DFT results

Task: estimate the TM result for the (0 1 0) surface plane of Ba2 Ga2 Pd1 (#12) (8.6 Å film) (remark: doubtful: it includes the strain energy of another functional's geometry).
Answer: surface energy 0.75 J/m²

Q: What does DFT-r2SCAN give for a Ta substitutional on vanadium in Al1 Pd9 V2 (#123) (1 in 8)?
A: The substitution energy is -1.13 eV.

Task: estimate the MACE-MPA-0+D3(BJ) (machine-learned potential) result for a neutral O interstitial in HfTi2SnS8 (P3m1) (36-atom cell, from the pure elements) (remark: doubtful).
Answer: formation energy -1.12 eV

Task: estimate the DFT-PBEsol result for the (010) surface of BaPtAuBiSb (P21/m) (7.2 Å film).
Answer: work function 3.86 eV

Q: What does BEEF-vdW give for the (100) surface of Fr2RbNbTe4 (I-42m) (9.2 Å film) (remark: doubtful: the cells may differ in a second way, such as a distortion that only some of them made, so their differences needn't come from the stated change)?
A: The ionization energy is 4.94 eV.

Task: estimate the DFT-HSE06 result for the (10$\bar{1}$0) surface plane of As2 Hf6 V1 (#189) (12.7 Å film).
Answer: calculated band gap 0.00 eV

Measurements on undoped InGaZnO4 (R-3m) find a band gap of 3.27 eV (powder, optical gap).
Q: What does DFT-HSE06 give for a Re substitutional on Ga in InGaZnO$_4$ (IGZO) (#160) (1 in 4)?
A: The calculated widest gap near the Fermi level is 1.442 eV, the calculated gap between filled and empty levels is 0.942 eV and the net spin moment of the cell is 4 μB.

Task: estimate the DFT-HSE06 result for a Se substitutional on Sb in Al2 Ga2 P3 Sb1 (#6) (1 in 4) (remark: doubtful: it includes the strain energy of another functional's geometry).
Answer: substitution energy -0.09 eV

Task: estimate the DFT-HSE06 result for the (1 1 0) surface plane of Ca3 Fe1 N3 (#63) (12.8 Å film).
Answer: largest spin moment on one atom 2.771 μB

Q: What does DFT-PBEsol give for Li2Ta3N5 (C2/m)?
A: The calculated band gap is 0.00 eV.

Task: estimate the rVV10 result for As1 Sb2 Se2 (#12).
Answer: density of states within about 0.2 eV of the Fermi level 0.040 states/eV per atom

Q: What does DFT-PBEsol give for a neutral Nb antisite on the Mo site in Hf2 Mo3 Nb1 (#166) (24-atom cell, from the pure elements)?
A: The formation energy is 0.29 eV.

Q: What does DFT-PBEsol give for an Ag substitutional on Ti in tetragonal strontium titanate (1 in 8)?
A: The substitution energy is 11.00 eV.

Task: estimate the DFT-PBEsol result for Al10 Cu2 Fe1 La2 Mo1 (#5).
Answer: formation energy -0.29 eV per atom

Task: estimate the mBEEF result for the (1 0 0) surface plane of N1 Ni1 Si1 Y1 (#129) (9.0 Å film) (remark: doubtful: it includes the strain energy of another functional's geometry).
Answer: surface energy 1.73 J/m²

Task: estimate the HSE06@PBE result for the (0001) surface plane of Ge1 Si1 (#187) (19.3 Å film, hydrogen-capped).
Answer: ionization energy 4.56 eV